LDA run on rock salt ScN in Fm-3m, No. 225, uniaxial [110] strain of -1.6% finished: cell volume per atom = 10.8 Å3/atom; vs observed: unstrained ScN (Fm-3m): volume = 10.94 Å³/atom (diffraction)
GGA-PBEsol run on In2PSb in P-4m2, No. 115 finished: cell volume per atom = 29.8 Å3/atom
GGA-PBE run on Ir3AgCu4Al8 in Cm, No. 8, (100) in-plane biaxial strain of +0.5% finished: cell volume per atom = 15.3 Å3/atom
GGA-PBEsol run on Al4PAs2Sb in Pm, No. 6, uniaxial [001] strain of +2.4% finished: cell volume per atom = 24.0 Å3/atom